HSE06 predicts that TiAgZn (P-6m2) has a heat of formation of 0.0 eV atom⁻¹.

r2SCAN predicts that BaPb5Sr2Ta4O18 (P-6) has a heat of formation of -2.5 eV atom⁻¹.

r2SCAN predicts that hexagonal CoPW (P-62m) has a heat of formation of -0.4 eV atom⁻¹.

HSE06 gives cubic SiV (P2₁3) a heat of formation of -0.5 eV atom⁻¹.

PBEsol predicts that tetragonal Ga₃In₂P₅ (I-4m2) has a heat of formation of -0.3 eV atom⁻¹.

LDA predicts that Ti3Rh5 (P4/mmm) (remark: doubtful: it includes the strain energy of another functional's geometry) has a heat of formation of -0.6 eV atom⁻¹.

MACE-MPA-0 (machine-learned potential) gives tetragonal B₂HfIr₂ (I4/mmm) a heat of formation of -0.7 eV atom⁻¹.

MS-B86bl predicts that rhombohedral Al₂BGa₄Sb₇ (R3m) (remark: doubtful: it includes the strain energy of another functional's geometry) has a heat of formation of 0.0 eV atom⁻¹.

PET-OMat-S (machine-learned potential) predicts that monoclinic AsNbP₃Ta₃ (Cm) has a heat of formation of -0.8 eV atom⁻¹.

PBEsol predicts that MnNiPdO6 (P312) (remark: doubtful: it includes the strain energy of another functional's geometry) has a heat of formation of -1.0 eV atom⁻¹.

LDA predicts that tetragonal CsH₄K₃ (I4/mmm) has a heat of formation of -0.3 eV atom⁻¹.

r2SCAN gives tetragonal Al₂TiZn (I4/mmm) a heat of formation of -0.3 eV atom⁻¹. In the lab, Al2TiZn (alloy, Pm-3m) shows a formation enthalpy of -140 kJ/mol (300 K, direct drop calorimetry).